First-principles data

Compound	Space group	Case	Functional	Remark	Result	lab value
BaScCuSe3 (barium scandium copper selenide)	P21/m, monoclinic	Br at the Se position (Br_Se) (next to 1 Cu and 2 Sc), site fraction 1/12	DFT-HSE06	doubtful	total magnetic moment per cell 0.500 Bohr magnetons; highest spin magnetic moment among all atomic sites 0.106 Bohr magnetons	-
ordered CuGa0.5Al0.5O2	Imm2, orthorhombic	Pb at the Cu position (Pb_Cu) (site 2 of 3), site fraction 1/8	DFT-r2SCAN	-	theoretical largest energy gap near the Fermi level 0.528 eV; theoretical energy gap between occupied and unoccupied states 0.000 eV	undoped CuGa0.5Al0.5O2 (alloy, R-3m): band gap = 2.84 eV (optical absorption)
In2GaPSb2	P3m1	(11-20) surface, 6.5 Å film	WC	doubtful: it includes the strain energy of another functional's geometry	surface formation energy 0.54 J m⁻²	-
Ru2NiCu	P4/mmm	(110) surface, 3.6 Å film	DFT-r2SCAN	doubtful	density of states within about 0.2 eV of the Fermi energy 1.453 states/eV per atom	-